DFT results

## Al2Ga4InN7 (R3m, No. 160)
PBEsol0 results
computed band gap: 3.21 eV

## ordered Ge0.75Sn0.25Se0.25Te0.75 (P4/mmm, No. 123)
DFT-r2SCAN results
remark: without LO-TO splitting
highest zone-center phonon frequency: 139 cm-1

## CaMgSe2 (R-3m)
DFT-PBEsol results
volume: 22.7 Å³/atom

## AgNi2S4V (P-42m, No. 111), ε_[110] = +2.4%, uniaxial
PBEsol+DMFT results
largest lasting moment of a d shell in the paramagnet: 0.455 μB
largest instantaneous moment of a d shell: 1.764 μB
mass enhancement of the quasiparticles: 1.972

## Mo2Si (I4/mcm, No. 140)
DFT-PBEsol results
density of states within about 0.4 eV of the Fermi level: 0.736 states/eV per atom

## CN4Ti5 (P-6m2, No. 187)
DFT (LDA) results
net magnetic moment: 0.00 μB/atom

## Al2CO (R-3m, No. 166), (11-20) biaxial strain, ε = +1%
M06 results
computed smallest direct gap: 2.527 eV

## MnGaGe (P4/nmm)
WC results
net magnetic moment: 0.72 μB/atom
experiment: saturation moment per atom = 0.5533 μB (4.2 K, saturation magnetization)

## TiO3 (P6322), on the lattice of IrO3
DFT-r2SCAN results
mean distance to the nearest neighbour: 1.890 Å
mean distance from the Ti site to its 6 nearest neighbours: 1.890 Å

## BaMgOSr2 (P4/mmm, No. 123)
WC results
remark: without LO-TO splitting
highest zone-center phonon frequency: 228 cm-1

## Zr2SSe2Te (P3m1)
r²SCAN+D3(BJ) results
remark: without LO-TO splitting
highest zone-center phonon frequency: 305 cm-1

## ordered PTeSe0.5S0.5 (P-1, No. 2)
rev-vdW-DF2 results
lowest optical phonon at the zone centre (negative if imaginary): 47.02 cm⁻¹

## Ge3Sn3S4Se2 (P3m1)
DFT (LDA) results
formation energy: -0.40 eV/atom

## CrAlCl6 (R-3)
DFT-HSE06 results
largest spin moment on one atom: 2.890 μB

## In3GaP2Sb2 (R3m)
AM05 results
remark: doubtful: it includes the strain energy of another functional's geometry
formation energy: -0.14 eV/atom

## scrutinyite (O2Pb), ε_[100] = -0.5%, uniaxial
DFT-PBEsol results
energy relative to the unstrained cell: 0.090 meV/atom
uniaxial stress, positive in tension: -0.415 GPa

## Ir3Mg (Cmmm, No. 65)
DFT-HSE06 results
remark: without LO-TO splitting
highest zone-center phonon frequency: 328 cm-1

## FePtAl2 (P4/mmm)
DFT-PBEsol results
bulk modulus: 201 GPa

## Pt5Rh (C2/m, No. 12), ε_[100] = +3.6%, uniaxial
DFT-HSE06 results
remark: without LO-TO splitting
highest zone-center phonon frequency: 205 cm-1

## ordered In0.375Ga0.625Sb (I-4m2, No. 119)
DFT-r2SCAN results
formation energy: -0.21 eV/atom

## ordered Cd0.25Hg0.5Zn0.25Te (Pmm2, No. 25)
DFT-HSE06 results
formation energy: -0.44 eV/atom

## BaBr6NiZn (P312, No. 149)
DFT-HSE06 results
bulk modulus: 30 GPa

## Al4P2Sb3Sc (P1, No. 1)
evGW0@r²SCAN results
computed band gap: 1.77 eV

## Heusler Fe2SnTi (Fm-3m, No. 225), shear strain of +3.6% between the [001] and [110] directions
DFT (LDA) results
computed band gap: 0.00 eV

## As2BaSrZn (Cmc21, No. 36)
DFT-r2SCAN results
volume: 28.9 Å³/atom

## FePd2Cu (P4/mmm)
r²SCAN+rVV10 results
density of states within about 0.2 eV of the Fermi level: 0.563 states/eV per atom
mean Fermi velocity: 5.127 10⁵ m/s
spin polarisation near the Fermi level: -55.61 %
largest spin moment on one atom: 3.348 μB

## Hg4SeS2Te (Pm)
DFT-HSE06 results
volume: 29.1 Å³/atom

## CoNb2Si2 (Immm, No. 71)
DFT-HSE06 results
elastic Debye temperature: 617.0 K

## MgPd3Pt2 (P-3m1, No. 164)
PET-OMat-S (machine-learned potential) results
elastic constant C11: 249.9 GPa
elastic constant C12: 138.8 GPa
elastic constant C13: 89.40 GPa
elastic constant C33: 313.0 GPa
elastic constant C44: 23.44 GPa

## GaLaPt2 (R-3m, No. 166)
r²SCAN+SOC results
density of states within about 0.2 eV of the Fermi level: 0.500 states/eV per atom
mean Fermi velocity: 5.425 10⁵ m/s

## Ag3S3SeV (R3m, No. 160)
DFT-r2SCAN results
formation energy: -0.47 eV/atom

## InP2Ti4Zn (P-6m2, No. 187)
DFT-r2SCAN results
volume: 17.3 Å³/atom